Simulation summary

crystal	symmetry	system	functional	net magnetic moment μ [μB per atom]	measured
Sr₂V₄O₉F₂	C2/m	-	r²SCAN	0.00	-
NiRu	R3̄m	cell parameters taken from NiFe	LDA	0.00	-
BaNi2Nb2O9	Cmc21	-	r²SCAN	0.21	-
D03 Fe₃Si	-	-	PBEsol	1.23	saturation moment per atom 1.2 μB (DO3, extrapolated to 0 K)
Sr₂HfRuO₆	P4/mmm	-	PBE	0.20	-
VTaO4	I-4m2	-3% biaxial strain in the (110) plane, other dimensions held	PBEsol	0.31	-
Fe₅CoPtNi	P4/mmm	under uniaxial strain of +0.8% in the [010] direction	PBEsol	1.92	-
ScCo6InN2	P4/mmm	-	PBEsol	0.53	-
WV3O8	Pmmm	-	PW91	0.35	-
Mn₂SnMoO₇	Cm	-2% (001) biaxial strain	LDA	0.91	-
L10 CoPt	-	-	LAK	1.23	net moment 1.2 μB/atom
Mn3TeO6	R3	-	PBE	0.50	-
ScFe₆Sn₆	P6/mmm	-	PBEsol	0.96	-
Fe₄SnSi₃	R3	-	PBE	0.51	-
Ba4MoMn3O12	Im-3m	-	r²SCAN	0.55	-
VSnAs₂Cl₂	P2/m	-	r²SCAN	0.24	-